Calculated properties

- Cu₂HgSnS₄ (space group Pmn2₁, no. 31), (110) face, 10.1 Å slab: sX-LDA computed bandgap 1.42 eV; vs measured: bulk Cu2HgSnS4 (I-42m): band gap 0.9 eV (powder, diffuse reflectance)
- La2Ni3Pd4 (space group Fmmm): HSE06 hybrid DFT computed bandgap 0.00 eV